Simulation summary

When Mg0.5Zn0.5O (alloy, P63mc) is measured, the band gap is 4.5 eV (film). According to GGA-PBE, ordered Mg0.5Zn0.5O [R3m] (+2% (10-10) biaxial strain, out-of-plane dimension fixed) has a calculated minimum direct band gap of 1.485 eV.

According to PET-OMat-S (machine-learned potential), VWN2 [R-3m] has a ΔH_f of -0.5 eV atom⁻¹.

According to GGA-PBE, Ta2MoGeSi5 [Cm] has a volume of 15 A^3/atom.

At the PBE+D3(BJ) level, MoTe2 [P2_1/m] shows a mean density of states in a window of roughly ±0.4 eV centred on E_F of 0.367 states/eV per atom.

According to PBE+D3(BJ), Zn2NCl [P3m1] (remark: doubtful) has an elastic constant C44 of 5.88 GPa and a Poisson's ratio (Hill) of 0.346.

According to GGA-PBE, In2AlN3 [P3m1] has a calculated minimum direct band gap of 0.229 eV.

At the PET-OMat-S (machine-learned potential) level, InGaPSb [P3m1] (-2.4% biaxial strain in the (0001) plane) shows a lowest ω_opt(Γ) (< 0 if imaginary) of 39.82 cm⁻¹.

At the PET-OMAD-S+D3(BJ) (machine-learned potential) level, ordered AlP0.5As0.5 [P-4m2] (cell parameters taken from Ga2PAs) shows a B_0 of 85 GPa.

At the GGA-PBE level, LuYSc2O6 [P4/mmm] shows a mass density of 5.819 g/cm³, a mean nearest-neighbour (NN) spacing of 2.166 angstrom, an a-axis length of 4.004 angstrom, a cell length c of 8.007 angstrom and a mean Sc-site bond distance (CN = 6) of 2.002 angstrom.

According to GGA-PBEsol, ordered Sc0.6In0.2Al0.2N [R3m] has a directionally averaged hole effective mass (harmonic mean) of 0.592 m0.

At the GGA-PBEsol level, Ge5Si [Imm2] ((001) biaxial strain, ε = +0.5%) (remark: doubtful: the gap is so narrow that the bands may be inverted) shows a m_e* of 0.11 m0.

At the GGA-PBE level, ordered Mg0.75Zn0.25O [P4/mmm] ([001] axis strained uniaxially by -2.4%) shows an ε(0) of 14.

Measurements on unstrained GaP (phase not stated) find a band gap of 2.35 eV (indirect, X valley, extrapolated to 0 K). At the GGA-PBEsol level, GaP [R-3m] ((11-20) biaxial strain, ε = -0.5%) shows a calculated E_gap of 0.7 eV.

According to GGA-PBEsol, MoFeGa [I4mm] (remark: doubtful) has a mass density of 9.463 g/cm³, a mean nearest-neighbour (NN) spacing of 2.495 angstrom, an a-axis length of 2.836 angstrom, a cell length c of 9.664 angstrom and a mean Ga-site bond distance (CN = 13) of 2.702 angstrom.

According to DFT-LDA, YCd2Si2 [P-3m1] has a volume of 21 A^3/atom.

At the GGA-PBEsol level, MnFePtAl [F-43m] shows a mean density of states in a window of roughly ±0.2 eV centred on E_F of 0.586 states/eV per atom, an average Fermi velocity of 1.519 10⁵ m/s, a degree of spin polarisation around E_F of 86.74 %, a G_H of 85.32 GPa, an aggregate Young's modulus Y (VRH) of 225.8 GPa and an elastic constant C11 of 271.6 GPa.